Calculated properties

LaOBiS2, sheet, -0.8% biaxial strain in its plane by HSE06@PBE => electron affinity 4.17 eV
awaruite (FeNi<sub>3</sub>) by DFT (PBE) => net moment 1.19 μB per atom [experiment: saturation moment per atom = 1.2 μB (Cu3Au type, 0 K, ordered state)]
aluminum antimonide (AlSb) (F-43m), using the GaSb cell parameters by DFT (PBEsol) => shear modulus (Hill average) 29.27 GPa, Young's modulus (Hill average) 75.12 GPa, elastic constant C11 84.48 GPa, elastic constant C12 44.30 GPa, elastic constant C44 37.67 GPa [experiment: unstrained AlSb (F-43m): shear modulus = 33 GPa (polycrystal, 298 K), C11 = 87.69 GPa (single crystal, 298 K), C12 = 43.41 GPa (single crystal, 298 K), C44 = 41 GPa; unstrained AlSb (zincblende, F-43m): Young's modulus = 79.4 GPa (isotropic polycrystal average)]
Nb2S2TeSe (R3m), +0.75% biaxial strain in the (0001) plane by PBE+D3(BJ) => volume 21.0 Å³ per atom
Ag<sub>2</sub>AuSn intermetallic (Fm-3m) by DFT (LDA) => density of states within about 0.2 eV of the Fermi level 0.269 states/eV per atom, mean Fermi velocity 11.15 10⁵ m/s
Ta3Ti2C5 (C2/m) by SevenNet-0 (machine-learned potential) => energy of formation -0.81 eV per atom
ordered Ta<sub>0.25</sub>Nb<sub>0.75</sub>N (P-6m2) by PET-MAD-S 1.6 (machine-learned potential) => bulk modulus 246 GPa
R8 Si (R-3) by hybrid DFT (HSE06) (remark: doubtful: the gap is so narrow that the bands may be crossed or inverted) => calculated band gap 0.14 eV [experiment: Si (diamond structure, Fd-3m): band gap = 1.12 eV]
famatinite Cu<sub>3</sub>SbS<sub>4</sub>, -1% isotropic strain within the (001) plane by DFT (PBEsol) => calculated band gap 0.00 eV [experiment: unstrained Cu3SbS4 (famatinite, I-42m): band gap = 0.74 eV (298 K)]
ordered Ba<sub>0.5</sub>Sr<sub>0.5</sub>TiO<sub>3</sub> (R3m), -2% isotropic strain within the (0001) plane by DFT (PBEsol) => volume 11.9 Å³ per atom
vanadium manganese cobalt arsenide (V<sub>2</sub>MnCoAs<sub>2</sub>) (R3m) by MACE-MPA-0 (machine-learned potential) => bulk modulus 176 GPa
KCO<sub>2</sub> (Pbam) by PET-OMat-S (machine-learned potential) => volume 15.1 Å³ per atom [experiment: volume = 14.35 Å³/atom (diffraction)]
HgZnSe2 (P3m1) by SevenNet-0 (machine-learned potential) (remark: without LO-TO splitting) => top optical phonon 180 cm⁻¹
Mn<sub>2</sub>NiSn intermetallic (Ama2) by DFT (PBE) => net moment 1.19 μB per atom [experiment: Mn2NiSn (alloy, Fm-3m): saturation moment per atom = 0.7 μB (3 K, SQUID M(H) extrapolated from 7 T to zero field)]
ordered AlP<sub>0.25</sub>As<sub>0.5</sub>Sb<sub>0.25</sub> (R3m) by MACE-MPA-0 (machine-learned potential) => bulk modulus 76 GPa
MgZn2O3 (R3) by DFT (PBEsol) => volume 11.9 Å³ per atom
ordered Ga<sub>0.5</sub>Al<sub>0.5</sub>P (Ima2) by DFT (PBEsol) => density 3.244 g/cm³, mean distance to the nearest neighbour 2.361 Å, lattice constant a 7.715 Å, lattice constant b 7.715 Å, lattice constant c 10.91 Å
ruthenium tungsten oxide (RuWO<sub>5</sub>) (Amm2) by CHGNet 0.3.0 (machine-learned potential) => lowest optical phonon at the zone centre (negative if imaginary) 68.52 cm⁻¹
hafnium tin oxide (HfSnO<sub>4</sub>) (Pmma) by DFT (r2SCAN) => volume 20.3 Å³ per atom
NbAl<sub>12</sub> intermetallic (Im-3) by PET-OMat-S (machine-learned potential) => energy of formation -0.09 eV per atom
NbW<sub>2</sub> intermetallic (Fmmm) by DFT (PBEsol) => density of states within about 0.2 eV of the Fermi level 0.443 states/eV per atom, mean Fermi velocity 8.302 10⁵ m/s
lanthanum scandium iron oxide (La<sub>2</sub>ScFeO<sub>6</sub>) (P4/mmm) by DFT (LDA) => density of states within about 0.2 eV of the Fermi level 0.368 states/eV per atom, spin polarisation near the Fermi level -78.68 %, largest spin moment on one atom 1.849 μB
Li<sub>2</sub>GeS<sub>3</sub> (Cc), shear strain of +3.38% between the [001] and [010] directions by SCAN (remark: doubtful: it includes the strain energy of another functional's geometry) => energy relative to the unstrained cell 1.832 meV/atom
cubic SrF<sub>2</sub> by DFT (LDA) => calculated smallest direct gap 7.032 eV
ThAl<sub>2</sub> intermetallic (P6/mmm), under uniaxial strain of +1.2% in the [0001] direction by MACE-MPA-0 (machine-learned potential) (remark: without LO-TO splitting) => top optical phonon 385 cm⁻¹
MnS2 (Pa-3) by revPBE => density of states within about 0.4 eV of the Fermi level 0.565 states/eV per atom, spin polarisation near the Fermi level -95.73 %, largest spin moment on one atom 1.091 μB [experiment: MnS2 (pyrite, Pa-3): ordered moment = 5 μB (for Mn)]
Sn<sub>3</sub>CGe<sub>2</sub> (I-4m2) by DFT (PBEsol) => density of states within about 0.2 eV of the Fermi level 0.186 states/eV per atom
TiNi<sub>3</sub>Al<sub>2</sub> intermetallic (P-3m1) by DFT (PBEsol) => volume 12.2 Å³ per atom
hafnium tungsten titanium oxide (HfWTi<sub>2</sub>O<sub>8</sub>) (Pmm2), +1.5% equibiaxial strain in (001), other strain components zero by DFT (r2SCAN) => density of states within about 0.4 eV of the Fermi level 0.151 states/eV per atom
HfTa2Nb2N5 (Amm2) by DFT (PBEsol) => density of states within about 0.4 eV of the Fermi level 0.361 states/eV per atom
lutetium niobium oxide (LuNbO<sub>4</sub>) (P2/c) by HSE06@PBE => calculated smallest direct gap 5.682 eV
ordered Ge<sub>0.25</sub>Si<sub>0.75</sub>O<sub>2</sub> (C2), -2.4% equibiaxial strain in (100), other strain components zero by DFT (PBEsol) => mean distance to the nearest neighbour 1.634 Å, shortest distance from Ge to its first shell of neighbours 1.741 Å, longest distance from Ge to its first shell of neighbours 1.743 Å